Computed values

SiO2, (001) slab, thickness ≈ 9 Å, Se substituted for the outermost O
functional: HSE06@PBE
computed smallest direct gap: 3.525 eV

ZnO (F-43m), (110) surface, 9.7 Å film
functional: HSE06@PBE
computed smallest direct gap: 2.783 eV
experimental value: bulk ZnO (zinc blende, F-43m): band gap 3.27 eV

RbLaO2 (R-3m, #166), (11-20)-oriented surface, thickness t = 5.6 Å
functional: DFT-PBE
computed smallest direct gap: 1.431 eV

AlTaO4 (I41md, #109), (110)-oriented surface, thickness t = 4.6 Å
functional: HSE06@PBE
computed smallest direct gap: 5.748 eV

wurtzite CdSe (P63mc, #186), (10-10)-oriented surface, thickness t = 14.9 Å
functional: HSE06@PBE
computed smallest direct gap: 1.812 eV
experimental value: bulk CdSe (P63mc): band gap 1.7 eV (300 K)

Si2N2O (Cmc21, #36), (010)-oriented surface, thickness t = 11.0 Å
functional: DFT-PBE
computed smallest direct gap: 3.343 eV

ordered Mg0.5Zn0.5O (Cm, #8), (010)-oriented surface, thickness t = 5.0 Å
functional: HSE06@PBE
computed smallest direct gap: 3.816 eV
experimental value: Mg0.5Zn0.5O (alloy, P63mc): band gap 4.5 eV (film)

ZnWO4 (P2/c, #13), (001)-oriented surface, thickness t = 7.5 Å
functional: DFT-HSE06
computed smallest direct gap: 4.372 eV

bismuthinite (Bi2S3), two-dimensional (2D) nanosheet, layer count 2
functional: PBE+D3(BJ)
computed smallest direct gap: 1.458 eV
experimental value: Bi2S3 (Pnma): smallest direct gap 1.7 eV (electrodeposited film)

SrMgF4 (Cmc21, #36), (010)-oriented surface, thickness t = 14.7 Å
functional: DFT (LDA)
computed smallest direct gap: 6.087 eV

Sb2AsClBr2 (Pmn21), sheet, 2 layers
functional: HSE06@PBE
remark: doubtful: the cells may differ in a second way, such as a distortion that only some of them made, so their differences needn't come from the stated change
computed smallest direct gap: 1.569 eV

c-Si, (001)-oriented surface, H-passivated thin film, t = 16.3 Å
functional: WC
computed smallest direct gap: 0.813 eV
experimental value: bulk Si (Fd-3m): smallest direct gap 3.4 eV (300 K)